First-principles data

r2SCAN gives CaNiSi2O6 clinopyroxene a formation energy of -2.79 eV/atom.
HSE06 gives ZnGeAsP in Cc, No. 9 a theoretical least direct gap of 1.63 eV, a density of 4.73 g/cm³ and an energy above competing phases of 3 meV/atom.
r2SCAN gives Th7Rh3 in P63mc, No. 186 a formation energy of -0.61 eV/atom. When Th7Rh3 (P63mc) is measured, the formation enthalpy is -757.3 kJ/mol (hexagonal, 298 K).
Meep, on r²SCAN gives Na2CuIn3 in Cm, No. 8 a wire-grid extinction ratio at 248 nm of 11.4 dB and a wire-grid transmittance at 248 nm of 40 %.
Boltzmann equation in the hybrid HSE06 predicts that Mn5O8 in C2/m, No. 12 has a share of the lattice thermal conductivity that is tunnelling between modes at 300 K by the Boltzmann equation in HSE06 of 2.53 % and a mean width of the phonons, as a share of their frequency, at 300 K by the Boltzmann equation in HSE06 of 1.10 %.
r2SCAN predicts that Ti4AlC2(1 3 0) surface in Cmcm, No. 63 has a work function of 4.09 eV.
derived from displacements and Berry phases for the dielectric response (r²SCAN+U) gives Li4CuNi3(PO4)4 in Pm a lowest polar vibration of 141 cm⁻¹.
r²SCAN, at 300 K with vibrations gives Cd3BeS4 in I-42m a volume at 300 K with vibrations by r2SCAN of 22.24 Å³ per atom.
r2SCAN predicts that PdSiS3 in C2/m has a volume of 25.5 Å³/atom.
HSE06 gives Ba4GaTaO8 in Cmmm, No. 65 a magnetic moment of 0.00 μB/atom.
r2SCAN predicts that LaAgMg2F8(2 1 3) surface in I4/mmm, No. 139 has a surface energy of 0.16 J/m2.
r2SCAN gives Ba2(O2)F2 in C2/m a bulk modulus of 67 GPa.
r²SCAN+rVV10 gives Ge3Te4 in R-3m, No. 166 a free path beyond which half of the heat is carried at 300 K by the Boltzmann equation in r2SCAN of 10.7 nm and a share of the heat-carrying phonons' scattering that is by four-phonon collisions at 300 K by the Boltzmann equation in r2SCAN of 9.4 %.
r2SCAN predicts that SrGe4O9 in C2, No. 5 has a volume of 12.5 Å³/atom. In the lab, SrGe4O9 (P321) shows a volume of 12.60 Å³/atom (293 K, diffraction).
r²SCAN, from the optical spectrum gives Ni2AlP in P21/c a plasma energy of the free electrons of 3.82 eV.
HSE06 gives cristobalite-like BPO4 an electronic permittivity of 2.45, a lowest optical vibration at Γ of 227 cm⁻¹ and a highest vibration at Γ, with the longitudinal shift of 1298 cm⁻¹. When it is measured, the electronic permittivity is 2.7 (tetragonal I-4, single crystal, in the basal plane, 300 K, FTIR reflectivity).